Mg$_2$GeO$_4$ in I$\bar{4}$2d, no. 122 by MACE-MPA-0 (machine-learned potential) → volume per atom 12.6 Å3/atom; vs expt.: Mg2GeO4 (Fd-3m): volume = 10.01 Å³/atom (diffraction)
Fe$_5$PtPd$_3$Ni in P4mm, no. 99 by PBEsol → volume per atom 12.8 Å3/atom